magnesium germanium nitride (MgGeN2) (No. 122), -2.4% (110) biaxial strain / DFT-r2SCAN / calculated band gap Eg 3.32 eV; vs measured: MgGeN2 (Pna21): band gap = 4.28 eV (film, optical transmittance)
bismuth selenide bromide (BiSeBr) (No. 11), +3.38% shear, axes [010] and [100] / rVV10 / calculated band gap Eg 1.09 eV; vs measured: unstrained BiSeBr (Pnma): optical gap = 1.5 eV (light polarised E parallel to c)
scandium orthovanadate (ScVO4) (No. 63) / DFT-HSE06 / calculated band gap Eg 4.63 eV; vs measured: ScVO4 (I41/amd): optical gap = 3.49 eV (77 K, lowest band of the luminescence excitation spectrum)
W2PtRu (No. 38) / DFT-r2SCAN / calculated band gap Eg 0.00 eV
MgCu2GeTe2Se2 (No. 42) / revTPSS (remark: doubtful: the gap is so narrow that the bands may be crossed or inverted) / calculated band gap Eg 0.12 eV
LaAgCdSb2 (No. 156), +3% shear, axes [11-20] and [1-100] / DFT-HSE06 / calculated band gap Eg 0.48 eV
MgCdZn2S4 (P3m1) / DFT-HSE06 / calculated band gap Eg 2.84 eV
BiRhI6 (No. 5), under uniaxial strain of -1.5% in the [100] direction / DFT (LDA) / calculated band gap Eg 0.97 eV
Cs2SeI4 (I4/mmm) / DSH / calculated band gap Eg 3.67 eV
ScGaCO (No. 166) / DFT-HSE06 / calculated band gap Eg 1.39 eV
NbVFe (No. 74), constrained to the NbMnFe lattice / DFT-HSE06 / calculated band gap Eg 0.00 eV
MgIn4As4Se (No. 160) / M06-SX / calculated band gap Eg 0.61 eV
AlInPBi (No. 25) / HLE17 / calculated band gap Eg 0.00 eV
Cu2HgSnTe4 (No. 121) / DFT-HSE06 / calculated band gap Eg 0.41 eV
Ta2Zr2Ru (No. 139), constrained to the Ta2Nb2Ru lattice / DFT-PBEsol / calculated band gap Eg 0.00 eV
Ga6P2AsSb3 (No. 156) / GAM / calculated band gap Eg 0.00 eV
La2PSb (No. 123), constrained to the La2AsSb lattice / DFT-HSE06 / calculated band gap Eg 0.00 eV
HfV3P2 (No. 107), +1.5% (110) biaxial strain / HISS / calculated band gap Eg 0.00 eV
Ag2HgSnS2Se2 (No. 42), +1.2% (001) biaxial strain / DFT-HSE06 / calculated band gap Eg 0.64 eV
tau-manganese aluminum (No. 123), under uniaxial strain of +1% in the [100] direction / BEEF-vdW / calculated band gap Eg 0.00 eV
monoclinic indium digermanate / r²SCAN0 / calculated band gap Eg 5.00 eV; vs measured: band gap = 4.43 eV
RbScTe2 (No. 194), +0.8% (0001) biaxial strain / DD-PBE0 / calculated band gap Eg 1.77 eV
Rb2NaAlF6 (No. 164) / DD-r²SCANH+SOC / calculated band gap Eg 12.57 eV
ZrScInAl (No. 139) / DFT-HSE06 / calculated band gap Eg 0.00 eV